orthorhombic TlO4Cl: calculated and measured properties

Volume. Calculations give 15.91 Å³/atom with r2SCAN+rVV10, 18.05 Å³/atom with hybrid DFT (HSE06), 16.68 Å³/atom with DFT (r2SCAN), 18.49 Å³/atom with MACE-MPA-0 (machine-learned potential) and 16.66 Å³/atom with DFT-PBEsol. Experiment gives 17.02 Å³/atom (diffraction).

Density. Calculations give 4.659 g/cm³ with hybrid DFT (HSE06). Experiment gives 4.89 g/cm³ (288 to 298 K), 4.8 g/cm³ (298 K) and 4.959 g/cm³ (orthorhombic, 293 K).

Formation energy. Calculations give -0.246 eV/atom with hybrid DFT (HSE06), -0.357 eV/atom with DFT-PBEsol, -0.377 eV/atom with r2SCAN+rVV10, -0.329 eV/atom with DFT (r2SCAN) and -0.442 eV/atom with MACE-MPA-0 (machine-learned potential). Measurements give -138 kJ/mol, or -0.238 eV/atom (formation enthalpy, orthorhombic, 298 K).